DFT results

[mTASK] hexagonal ordered Ge₀.₇₅Si₀.₂₅C (P-6m2, No. 187): calculated direct band gap = 2.237 eV
[vdW-DF-cx] monoclinic N (C2/c, No. 15), ε_[001] = -2%, uniaxial: calculated direct band gap = 7.376 eV [measured: N2 (Pa-3): optical gap 8.5 eV (film, 6 K, VUV absorption)]
[HSE06] rhombohedral AlIn₅N₆ (R3, No. 146): calculated direct band gap = 1.290 eV
[M06-HF] tetradymite (Bi₂Te₂S) (R-3m, No. 166), under +3.38% shear between [1-100] and [0001]: calculated direct band gap = 5.198 eV [measured: unstrained Bi2Te2S (R-3m): band gap 0.22 eV (polycrystal, from the Seebeck coefficient against temperature)]
[HSE06] rhombohedral ordered Cd₀.₇₅Zn₀.₂₅S₀.₇₅Te₀.₂₅ (R3m, No. 160): calculated direct band gap = 1.722 eV
[GW (G0W0@HSE06)] orthorhombic ordered Ga₀.₇₅Al₀.₂₅P₀.₂₅As₀.₇₅ (Pmm2, No. 25): calculated direct band gap = 2.144 eV
[DD-r2SCANH] tetragonal ordered SrS₀.₂Se₀.₈ (I4/mmm, No. 139), at 2 GPa: calculated direct band gap = 3.830 eV
[HSE06] trigonal ordered W₀.₂₅Mo₀.₇₅SeTe (P3m1, No. 156): calculated direct band gap = 0.760 eV
[LDA] orthorhombic ordered Ga₀.₄Al₀.₆P₀.₆Sb₀.₄ (Imm2, No. 44): calculated direct band gap = 0.776 eV
[HSE12+SOC] trigonal Cs₃F₂Br (P-3m1, No. 164), under biaxial strain of -4.5% in the (10-10) plane, other dimensions fixed: calculated direct band gap = 5.983 eV
[HSE06] tetragonal BSi₂P (I-42d, No. 122), at 8 GPa: calculated direct band gap = 0.818 eV
[HSE06] rhombohedral LiN₃ (R-3m, No. 166): calculated direct band gap = 5.688 eV
[PBE0] KYO2 (P63/mmc): calculated direct band gap = 6.452 eV
[HSE06] tetragonal MgCu₂GeSe₄ (I-42m, No. 121): calculated direct band gap = 1.307 eV, orientationally averaged effective hole mass (harmonic average) = 0.349 mₑ
[HSE06] orthorhombic KCaBr₃ (Cmcm, No. 63), under biaxial strain of -2.25% in the (001) plane, other dimensions fixed: calculated direct band gap = 5.790 eV, strain energy Es = 4.645 meV per atom, direction-averaged in-plane stress σip (positive for tension) = -1.058 GPa
[PBEsol] tetragonal SrHfN₂ (P4/nmm, No. 129): calculated direct band gap = 1.414 eV